{"compound": "ordered Ca₀.₅Sr₀.₅O", "space_group": "P4/mmm, tetragonal", "method": "PBEsol", "volume [Å³ per atom]": 15}
{"compound": "scandium orthoaluminate", "space_group": "R32, rhombohedral", "method": "PBE", "volume [Å³ per atom]": 10, "expt.": "ScAlO3 (Pnma): volume 9.30 Å³/atom (diffraction)"}
{"compound": "sodium zinc arsenide (NaZn₄As₃)", "space_group": "P4/mmm, tetragonal", "method": "PBEsol", "volume [Å³ per atom]": 20, "expt.": "NaZn4As3 (R-3m): volume 20.61 Å³/atom (200 K, diffraction)"}
{"compound": "Hf3ZrSe8", "space_group": "C2/m", "system": "-2% biaxial strain in the (100) plane", "method": "PET-OMat-S+D3(BJ) (machine-learned potential)", "volume [Å³ per atom]": 24}
{"compound": "scandium bismuth iron oxide (ScBi₂FeO₆)", "space_group": "R3, rhombohedral", "system": "(0001)-plane biaxial strain: +1%", "method": "PET-OMat-S (machine-learned potential)", "volume [Å³ per atom]": 14}
{"compound": "lead aluminum niobium oxide (Pb₂AlNbO₆)", "space_group": "P4/mmm, tetragonal", "system": "(001)-plane biaxial strain: +2%", "method": "MACE-MPA-0 (machine-learned potential)", "volume [Å³ per atom]": 13}
{"compound": "hcp nickel", "space_group": "P6₃/mmc, hexagonal", "method": "r2SCAN", "volume [Å³ per atom]": 11, "expt.": "Ni (Fm-3m): volume 10.94 Å³/atom (diffraction)"}
{"compound": "FeVO3", "space_group": "R3c", "system": "-3% biaxial strain in the (0001) plane", "method": "r2SCAN", "volume [Å³ per atom]": 10}
{"compound": "HgMg₃SeTe₃", "space_group": "R3m, rhombohedral", "method": "PBEsol", "volume [Å³ per atom]": 32}
{"compound": "palladium", "method": "r2SCAN", "volume [Å³ per atom]": 15, "expt.": "volume 14.75 Å³/atom (diffraction)"}
{"compound": "Sr2ZrTiO6", "space_group": "I4/m", "method": "PBEsol", "volume [Å³ per atom]": 13}
{"compound": "Ca2CuSbO4", "space_group": "P4/mmm", "system": "at 5 GPa", "method": "MACE-MPA-0 (machine-learned potential)", "volume [Å³ per atom]": 13}
{"compound": "ordered Hf₀.₇₅Zr₀.₂₅O₂", "space_group": "I4̄2m, tetragonal", "method": "SevenNet-l3i5 (machine-learned potential)", "volume [Å³ per atom]": 11}
{"compound": "Fe₂Co₃Ni₃ intermetallic", "space_group": "Pmmm, orthorhombic", "system": "(001)-plane biaxial strain: +1.5%", "method": "PBEsol", "volume [Å³ per atom]": 11}
{"compound": "CoLaO₂S", "space_group": "Pmm2, orthorhombic", "method": "PBE", "volume [Å³ per atom]": 15}
{"compound": "molybdenum tungsten sulfide (MoW₂S₉)", "space_group": "Cmmm, orthorhombic", "system": "pressure: 3 GPa", "method": "PBE", "volume [Å³ per atom]": 27}